| Compound | Space group | Case | measured | Method | Result |
|---|---|---|---|---|---|
| tetragonal Sr2Ag2CoO2Se2 | I4/mmm, tetragonal | - | ordered moment 3.7 μB (for Co, 5 K, powder neutron diffraction) | LDA | density of states within about 0.2 eV of the Fermi energy 0.580 states/eV per atom; DOS spin polarization near EF -86.44 %; maximum atom-resolved spin moment 2.000 μ_B |
| tetragonal Cu8Ge | I4/mmm, tetragonal | at 20 gigapascals | - | PBEsol | density of states within about 0.2 eV of the Fermi energy 0.273 states/eV per atom |
| tetragonal ordered RhPdSb0.5As0.5 | P4mm, tetragonal | - | - | PBEsol+SOC | density of states within about 0.2 eV of the Fermi energy 0.160 states/eV per atom |
| Ta2SnS4Se2 | P3m1 | - | - | HSE06+D3(BJ) | density of states within about 0.2 eV of the Fermi energy 0.397 states/eV per atom |